Calculated properties

Formula & Space group & Case & experiment & Method & Volume [Å³/atom] \\
\hline
P4N4Br8 & I-4 & - & P4N4Br8 (Pnma): volume = 26.63 Å³/atom (diffraction) & r²SCAN+rVV10 & 25.3 \\
BaNbS$_2$ & P2/c, monoclinic & - & - & DFT (r2SCAN) & 23.2 \\
BaIrAl$_4$Si$_2$ & P4/mmm, tetragonal & without spin polarization & - & DFT (PBE) & 19.4 \\
Y$_2$Co$_3$Ir & R$\bar{3}$m, rhombohedral & - & - & DFT (r2SCAN) & 16.2 \\